Computed values

(11-20) Cu2PdY4Zn surface (space group R-3m), 4.9 Å thick / HSE06 / calculated band gap: 0.00 eV
La3Pt2In3 (space group P-62m), Gd substituting for La, 1 in 9 / PBEsol / mean density of states in a window of roughly ±0.4 eV centred on E_F: 0.647 states/eV per atom / spin polarisation of the electronic states near the Fermi level: -2.19 % / total spin magnetic moment of the cell: 7.061 μB / largest local spin magnetic moment μ_spin: 6.988 μB
SrRh2As2 (space group P21/c), (001) surface, 4.2 Å film / r²SCAN / work function Φ: 4.59 eV
In5PAsSb3 (space group Imm2) / PBEsol (remark: without LO-TO splitting) / highest-frequency Γ mode without LO–TO splitting: 276 cm-1
(100) NiPt2 surface (space group I4/mmm), 6.8 Å thick / PBEsol / work function Φ: 5.05 eV
B-vanadia (space group C2/c), Cl-for-O substitution (site 1 of 3), Cl doping level: 3.33% / r²SCAN (remark: doubtful: the cell isn't fully relaxed) / calculated maximum bandgap in the neighbourhood of the Fermi energy: 1.297 eV / calculated E_LUMO − E_HOMO: 0.389 eV; vs expt.: undoped V2O5 (orthorhombic layered (Pmmn)): optical gap 2.3 eV (single crystal, 300 K, transmission EELS)
MoTaV (space group Imma) / r²SCAN / cell volume per atom: 15.9 Å³ per atom
1T-platinum(IV) selenide, Fe-for-Pt substitution, 1 out of 9 / rev-vdW-DF2 / mean density of states in a window of roughly ±0.4 eV centred on E_F: 0.355 states/eV per atom / spin polarisation of the electronic states near the Fermi level: -19.51 % / total spin magnetic moment of the cell: 0.658 μB / largest local spin magnetic moment μ_spin: 0.625 μB
CaZn2GaSi (space group I-4m2) / HSE06 / mean density of states in a window of roughly ±0.2 eV centred on E_F: 0.176 states/eV per atom
(110) Sn3Te surface (space group P4/mmm), 9.2 Å thick / v2-sregTM / work function Φ: 4.01 eV
Cd4S3Te (space group P-4m2) / HISS / calculated maximum bandgap in the neighbourhood of the Fermi energy: 1.732 eV / calculated E_LUMO − E_HOMO: 1.732 eV
AlNiRuTi (space group F-43m), Mn-for-Ni substitution, 1 out of 8 / mBEEF (remark: doubtful: it includes the strain energy of another functional's geometry) / substitutional energy: 0.08 eV
GeO6PbTe (space group P312) / N12 / ⟨ε_∞⟩: 4.126 / polarization-averaged long-wavelength refractive index: 2.031 / extraordinary minus ordinary refractive index: -0.014
(110) CHf2N2Nb surface (space group I4mm), 4.5 Å thick / r²SCAN+D3(BJ)-ATM+SOC / work function Φ: 2.60 eV
AlInMg4Pt2 (space group P-6m2) / HSE06 / mean density of states in a window of roughly ±0.2 eV centred on E_F: 0.284 states/eV per atom
In5Ga3P6As2 (space group Pm), neutral P vacancy (site 5 of 6), 32-atom cell, from the pure elements / r²SCAN+D3(BJ) (remark: doubtful) / E_form: 2.68 eV
Ca2AsI (space group R-3m), (11-20) surface, 6.5 Å film / HSE06 / nearest-neighbor distance averaged over all atoms: 2.944 Å / slab thickness between the outermost nuclei: 4.414 Å / shortest interatomic distance: 2.763 Å
CaCr2HfO6 (space group R3), Mn-for-Cr substitution (site 1 of 2), 1 out of 8 / DD-r²SCANH / calculated E_LUMO − E_HOMO: 2.403 eV / total spin magnetic moment of the cell: 1 μB / largest local spin magnetic moment μ_spin: 3.466 μB
C6Ta5W (space group C2/m), N-for-C substitution (next to 4 Ta and 2 W), 1 out of 18 / HSE06 / mean density of states in a window of roughly ±0.4 eV centred on E_F: 0.273 states/eV per atom
Ba3Hf2O9Zr (space group P-3m1), N-for-O substitution (next to 1 Hf and 1 Zr), 1 out of 18 / r²SCAN / total spin magnetic moment of the cell: 1 μB / largest local spin magnetic moment μ_spin: 0.701 μB
Ba2BrCIN2 (space group Cm), S-for-N substitution (site 1 of 2), 1 out of 8 / sX-LDA / calculated maximum bandgap in the neighbourhood of the Fermi energy: 3.350 eV / calculated E_LUMO − E_HOMO: 0.577 eV / total spin magnetic moment of the cell: 1 μB / largest local spin magnetic moment μ_spin: 0.217 μB
(010) AsGa2In3Sb4 surface (space group Cm), 6.7 Å thick / HSE06 / valence band maximum below the vacuum level: 5.02 eV
As4Ga3In (space group Pm-3m) / HSE06 / calculated band gap: 0.00 eV; vs expt.: In0.25Ga0.75As (alloy, F-43m): band gap 1.18 eV (film, strained on GaAs, optical measurement)
WRuNi2 (space group I4/mmm), (100) surface, 7.3 Å film / PBEsol / γ_surf: 3.01 J m⁻²
CuLaSe2 (space group P21/c), Sb-for-Se substitution (3-fold site), 1 out of 16 / HSE06 (remark: doubtful: it includes the strain energy of another functional's geometry) / substitutional energy: 2.52 eV
Sr2PdZnAl6 (space group R-3), In substituting for Al, 1 in 24 / OFR2 (remark: doubtful: it includes the strain energy of another functional's geometry) / substitutional energy: 0.23 eV
B2C2Sr (space group I4/mcm) / WC / harmonic mean of the directional hole effective masses: 0.492 m₀
AsAuCs2 (space group Cmcm), neutral vacancy on the Au sublattice, cell size N_atoms = 32 / PBEsol (remark: doubtful: the moment doesn't fit the electron count, so bands are partly filled on this k-mesh) / calculated maximum bandgap in the neighbourhood of the Fermi energy: 0.721 eV / calculated E_LUMO − E_HOMO: 0.000 eV
zinc tungsten oxide (space group P2/c), Si-for-W substitution, 1 out of 4 / HSE06 (remark: doubtful) / calculated maximum bandgap in the neighbourhood of the Fermi energy: 2.361 eV
MgO3Sn2 (space group Pmmn), neutral Mg antisite on the Sn site, cell size N_atoms = 24 / LDA / calculated maximum bandgap in the neighbourhood of the Fermi energy: 1.341 eV / calculated E_LUMO − E_HOMO: 1.341 eV
Rh2YZn3 (space group P6/mmm) / GAM / mean density of states in a window of roughly ±0.4 eV centred on E_F: 0.686 states/eV per atom
PtNi5Ga2 (space group I4/mmm), neutral Ni vacancy (next to 4 Ga, 6 Ni and 2 Pt), 32-atom cell, from the pure elements / PBEsol / E_form: 1.38 eV